Computed values

InMn3Cs3AsF9 (space group #113) was studied in HSE06, where its calculated band gap equals 1.9 eV.
Within HSE06, MnMgCaN2 (space group #164) is found to have a calculated band gap of 1.5 eV.
As measured, HfCuRbS3 (Cmcm) has a band gap of 1.7 eV (powder, diffuse reflectance). Within HSE06, HfCuRbS3 (space group #63) is found to have a calculated band gap of 1.7 eV.
Within r2SCAN, AlGaScFeN4 (space group #8) is found to have a calculated band gap of 0.0 eV.
GaHgF5 (space group #15) was studied in HSE06, where its calculated band gap equals 4.4 eV.
Within r2SCAN, RuNpMgO6 (space group #102) is found to have a calculated band gap of 0.7 eV.
GdSbO3 (space group #11) was studied in HSE06, where its calculated band gap equals 2.9 eV.
Cs2Ag2PaTe4 (space group C222) was studied in HSE06, where its calculated band gap equals 2.4 eV.
Within HSE06, Rb3K11Se3P4O16 (space group #1) is found to have a calculated band gap of 2.1 eV.
Al7CrTi24 (space group #187) was studied in r2SCAN, where its calculated band gap equals 0.0 eV.
Within HSE06, Al2IrO6 (space group P-31c) is found to have a calculated band gap of 1.3 eV.
Within r2SCAN, Ru2FeMn (space group #25) is found to have a calculated band gap of 0.0 eV.